formula; space group; observed; theory; mean atomic volume [Å³/atom]
Li6AsSb; P-6m2, No. 187; -; DFT (PBEsol); 17.7
Ge3Si3C2; Pmm2, No. 25; -; DFT (PBEsol); 15.7
LaNb2Al4; I4/mmm; -; DFT (PBEsol); 18.9
Ca2SnSiO6; C2/m; -; MACE-MPA-0 (machine-learned potential); 11.2
SrZnSn2; P21/m, No. 11; -; r2SCAN meta-GGA; 27.3
Rb2TeBr4I2; I4/m, No. 87; -; r2SCAN meta-GGA; 39.1
Li2Hf3ZrN6; Cm; -; r2SCAN meta-GGA; 11.5
Fe4As4Te3Se; P1, No. 1; -; r2SCAN meta-GGA; 17.4
Cu2Fe3Al3; Immm, No. 71; -; MACE-MPA-0 (machine-learned potential); 12.2
Cs2Zn3Cd5P2As4; Fmm2, No. 42; -; SevenNet-l3i5 (machine-learned potential); 26.4
Al3PAs2; Imm2, No. 44; -; r2SCAN meta-GGA; 22.0
Hg3ZrSe2Br6; P21/c; volume 29.88 Å³/atom (diffraction); DFT (PBEsol); 29.7